K2FeGeTe4 (I-42m) (+0.5% uniaxial strain along [001]) was studied in GGA-PBEsol, where its magnetic moment equals 0.50 μB/atom.
Mn2IrSn (F-43m) was studied in GGA-PBEsol (remark: not the ground state), where its magnetic moment equals 1.56 μB/atom. Experimentally, Mn2IrSn (inverse tetragonal Heusler, I-4m2) has a saturation moment per atom of 0.375 μB (1.8 K, SQUID magnetometry).
Within optB88-vdW, TiAuAg2 (I4/mmm) is found to have a magnetic moment of 0.16 μB/atom.
NaLi2MoF6 (R-3) (+1.5% uniaxial strain along [0001]) was studied in LC-ωPBE, where its magnetic moment equals 0.30 μB/atom.
Within GGA-PBEsol, MgMn3OTe3 (C2) is found to have a magnetic moment of 0.00 μB/atom.
Within BLYP, Hf2VPd2 (I4/mmm) is found to have a magnetic moment of 0.49 μB/atom.
Within r²SCAN, ordered Fe4CoSn0.5Ge0.5 (I4/mmm) is found to have a magnetic moment of 2.07 μB/atom.
Within HSE06, Mg3Mn3Se4Te2 (P3m1) (at the lattice parameters of Mg3Zn3Se4Te2) is found to have a magnetic moment of 1.25 μB/atom.
NbCoGa2 (P4/mmm) (ε = -3% along [100], all other strain components zero) was studied in r2SCAN+rVV10, where its magnetic moment equals 0.14 μB/atom.
rutile VO2 was studied in PBEsol+SOC, where its magnetic moment equals 0.33 μB/atom.
Within GGA-PBEsol, La2Co5NiCu4 (Cmmm) is found to have a magnetic moment of 0.47 μB/atom.
Within mBEEF, NbNiCuAl (F-43m) (at the lattice parameters of ZrNiCuAl) is found to have a magnetic moment of 0.00 μB/atom.
Within PBEsol+SOC, LaCoCd5 (P4/mmm) is found to have a magnetic moment of 0.18 μB/atom.
Within GGA-PBEsol, Zr2TiVN4 (I4/mmm) (at the lattice parameters of Zr2TiNbN4) is found to have a magnetic moment of 0.18 μB/atom.
Within GGA-PBEsol, MnFe3Ni2Ge2 (Fmmm) is found to have a magnetic moment of 1.14 μB/atom.
Co4Ni3Pt3Cu2 (I4/mmm) was studied in optB88-vdW, where its magnetic moment equals 0.80 μB/atom.